Computed values

At the GGA-PBE level, WRuIr2O8 (Cmmm) (-1% biaxial strain in the (100) plane) shows a volume of 11.0 Å3/atom.

At the GGA-PBEsol level, GaScO3 (C2/m) (on the lattice of GaAlO3) (remark: doubtful) shows a hole conductivity effective mass (directional harmonic mean) of 0.992 m0.

At the GGA-PBEsol level, rock-salt KBr shows a volume of 35.1 Å3/atom. When it is measured, the volume is 35.69 Å³/atom (diffraction).

At the GGA-PBEsol level, Au5Sb (R32) (-0.8% biaxial strain in the (0001) plane) shows a volume of 18.0 Å3/atom.

At the GGA-PBEsol level, moissanite-6H (SiC) (+1.2% biaxial strain in the (11-20) plane) shows a volume of 10.5 Å3/atom. In experiments on unstrained SiC (6-layer polytype, P63mc), the volume is 10.36 Å³/atom (diffraction).

At the AM05 level, LaSb (Fm-3m) (on the lattice of YSb) shows a density of electronic states g(E) within roughly 0.2 eV on either side of the Fermi level of 0.195 states/eV per atom and an average Fermi velocity of 5.134 10⁵ m/s.

At the MACE-MPA-0+D3(BJ) (machine-learned potential) level, HfTiO4 (P4/nbm) (started as Pban) shows an enthalpy of formation of -3.48 eV per atom. In the lab, HfTiO4 (orthorhombic alpha-PbO2 type, disordered, Pbcn) shows a formation enthalpy of -2034 kJ/mol, or -3.513 eV/atom (powder, 298 K, oxide-melt solution calorimetry with tabulated oxide enthalpies).

According to PET-OMat-S (machine-learned potential), MnFe3 (C2/m) (+2% biaxial strain in the (001) plane, other dimensions held) has an energy relative to the unstrained structure of 6.626 meV/atom and an average in-plane stress (σ_xx + σ_yy)/2 (tensile > 0) of 4.046 GPa.